Task: estimate the DFT (LDA) result for orthorhombic Cu1 V3 in No. 65 (under 20 GPa pressure) (remark: without LO-TO splitting).
Answer: highest-frequency Γ mode without LO–TO splitting 320 cm^-1

Task: estimate the DFT-PBEsol result for LiTiTe2 in P-3m1 (on the lattice of LiScTe2) (remark: without LO-TO splitting).
Answer: highest-frequency Γ mode without LO–TO splitting 257 cm^-1

Q: What does HISS give for orthorhombic Cu1 V5 in No. 65 (remark: without LO-TO splitting)?
A: The highest-frequency Γ mode without LO–TO splitting is 291 cm^-1.

Q: What does DFT-PBEsol give for tetragonal Al1 Au1 Cd2 S4 in No. 121 (remark: without LO-TO splitting)?
A: The highest-frequency Γ mode without LO–TO splitting is 417 cm^-1.

Q: What does DFT-r2SCAN give for tetragonal Al1 As4 Ga2 Y1 in No. 121 (remark: without LO-TO splitting)?
A: The highest-frequency Γ mode without LO–TO splitting is 336 cm^-1.

Q: What does DFT-PBEsol give for orthorhombic Al2 Ga1 N1 P2 in No. 44 (remark: without LO-TO splitting)?
A: The highest-frequency Γ mode without LO–TO splitting is 525 cm^-1.

Q: What does DFT-PBEsol give for 8H-SiC in P63mc (at 6 GPa) (remark: without LO-TO splitting)?
A: The highest-frequency Γ mode without LO–TO splitting is 969 cm^-1.
In the lab, SiC (3C (zinc blende), F-43m) at ambient pressure shows a highest zone-centre phonon of 797.5 cm⁻¹ (292 K, FTIR reflectance).

Task: estimate the DFT-PBEsol result for trigonal Hg1 Se2 Te2 Zn3 in No. 156 (+3% strain along [11-20], no Poisson relaxation) (remark: without LO-TO splitting).
Answer: highest-frequency Γ mode without LO–TO splitting 209 cm^-1